{"compound": "rock-salt HfN", "system": "+1% biaxial strain in the (001) plane", "measured": "unstrained HfN (Fm-3m): resistivity = 33 μΩ cm (295 K, handbook value)", "method": "PBEsol", "ρ(300 K) [micro-ohm cm]": 12.1}
{"compound": "C15 LaPt2", "space_group": "Fd-3m", "method": "PBEsol", "ρ(300 K) [micro-ohm cm]": 27.7}
{"compound": "NbRuPtTi", "space_group": "P4mm", "method": "PBEsol", "ρ(300 K) [micro-ohm cm]": 29.5}
{"compound": "4H-Ag", "system": "started as P63/mmc", "measured": "Ag (Fm-3m): resistivity = 1.6 μΩ cm (bulk)", "method": "PBEsol", "ρ(300 K) [micro-ohm cm]": 1.8}
{"compound": "ZrNbC2", "space_group": "P4/mmm", "system": "1 + 1 superlattice", "measured": "Zr0.5Nb0.5C (alloy, Fm-3m): resistivity = 68 μΩ cm (before irradiation)", "method": "r2SCAN", "ρ(300 K) [micro-ohm cm]": 26.4}
{"compound": "rutile-type OsO2", "measured": "resistivity = 60 μΩ cm (single crystal, 300 K, approximate value)", "method": "PBEsol", "ρ(300 K) [micro-ohm cm]": 30.5}
{"compound": "trigonal BaSi2", "method": "PBEsol", "ρ(300 K) [micro-ohm cm]": 26.7}
{"compound": "RuO2", "space_group": "P42/mnm", "system": "+1% biaxial strain in the (001) plane", "measured": "unstrained RuO2 (rutile, P42/mnm): resistivity = 35 μΩ cm (300 K)", "method": "PBEsol", "remark": "doubtful", "ρ(300 K) [micro-ohm cm]": 52.3}
{"compound": "HfTaC2", "space_group": "P-3m1", "method": "PBEsol", "ρ(300 K) [micro-ohm cm]": 33.1}
{"compound": "hcp Mg", "space_group": "P63/mmc", "system": "at 8 GPa", "measured": "Mg (hcp, P63/mmc) at ambient pressure: resistivity = 4.46 μΩ cm (293 K)", "method": "r2SCAN", "ρ(300 K) [micro-ohm cm]": 3.3}
{"compound": "TaMo", "space_group": "P4/nmm", "system": "2 + 2 superlattice", "method": "PBEsol", "ρ(300 K) [micro-ohm cm]": 5.1}
{"compound": "Nb", "space_group": "Im-3m", "measured": "resistivity = 15 μΩ cm (298 K)", "method": "r2SCAN", "ρ(300 K) [micro-ohm cm]": 19.4}